r2SCAN+D3(BJ) run on Al2SeS (P3m1) finished: V/N = 23.2 Å3/atom
PET-OMat-S (machine-learned potential) run on Ga2AlP3 (P3m1), under uniaxial strain of +2.4% in the [1-100] direction finished: V/N = 21.1 Å3/atom
GGA-PBEsol run on α-germanium telluride finished: V/N = 26.0 Å3/atom; vs measured: GeTe (Fm-3m): volume 27.16 Å³/atom (diffraction)
LDA run on NaCuF2 (P4/mmm) finished: V/N = 11.0 Å3/atom
PET-MAD-S 1.6 (machine-learned potential) run on gamma-potassium carbonate finished: V/N = 15.5 Å3/atom; vs measured: volume 15.71 Å³/atom (diffraction)
GGA-PBE run on wurtzite InSb (P63mc) finished: V/N = 36.5 Å3/atom; vs measured: InSb (F-43m): volume 33.85 Å³/atom (diffraction)
PET-MAD-S 1.6+D3(BJ) (machine-learned potential) run on Al3AsSb2 (P3m1), ε_biax = -3% in the (11-20) plane finished: V/N = 25.8 Å3/atom
GFN1-xTB (tight binding) run on InGaN2 (P-4m2), +1.5% uniaxial strain along [001] finished: V/N = 14.9 Å3/atom
GGA-PBEsol run on YAl5N6 (P-3m1) finished: V/N = 9.3 Å3/atom
PET-OMat-S (machine-learned potential) run on Fe2PtNi5 (Pmmm), ε_biax = -1% in the (001) plane finished: V/N = 11.6 Å3/atom
PET-OMat-S (machine-learned potential) run on LaBiAl2O6 (R32) finished: V/N = 11.1 Å3/atom
GGA-PBEsol run on SrNb2O6 (strontium metaniobate) (P4/mmm), ε_biax = +2.25% in the (001) plane finished: V/N = 14.1 Å3/atom; vs measured: unstrained SrNb2O6 (P21/c): volume 13.18 Å³/atom (diffraction)
r²SCAN run on BaPbZr2O6 (Amm2), under 6 GPa pressure finished: V/N = 14.3 Å3/atom
MACE-MPA-0 (machine-learned potential) run on BeCd2ZnSe4 (Pm) finished: V/N = 25.0 Å3/atom
PET-OMAD-S (machine-learned potential) run on K2Si2O5 (potassium disilicate) (I41/a), ε_biax = -2% in the (110) plane finished: V/N = 16.2 Å3/atom; vs measured: unstrained K2Si2O5 (Cc): volume 15.15 Å³/atom (150 K, diffraction)
LAK run on HfZrSi2O8 (Immm) finished: V/N = 10.3 Å3/atom
GGA-PBEsol run on CsYHgSe3 (Cmcm), ε_biax = +1% in the (001) plane finished: V/N = 31.0 Å3/atom; vs measured: unstrained CsYHgSe3 (Cmcm): volume 30.65 Å³/atom (153 K, diffraction)
GGA-PBE run on Ga2AlSb3 (Imm2) finished: V/N = 30.0 Å3/atom
r2SCAN+D3(BJ)-ATM run on beta′-AgZn finished: V/N = 15.3 Å3/atom; vs measured: volume 15.72 Å³/atom (diffraction)
PBE+D3(BJ) run on PbBi2Nb2O9 (I4/mmm), at 4 GPa finished: V/N = 13.1 Å3/atom; vs measured: PbBi2Nb2O9 (I4/mmm) at ambient pressure: volume 13.78 Å³/atom (diffraction)
GGA-PBEsol run on AgMg4As3 (P-6m2) finished: V/N = 21.9 Å3/atom
GGA-PBE run on Ba2ZrTiO6 (Fm-3m), under 10 GPa pressure finished: V/N = 13.3 Å3/atom
r²SCAN run on Hg2STe (P3m1), ε_biax = -2% in the (0001) plane finished: V/N = 30.0 Å3/atom
PET-OMat-S (machine-learned potential) run on Pt3PdGeSi3 (Pm) finished: V/N = 15.7 Å3/atom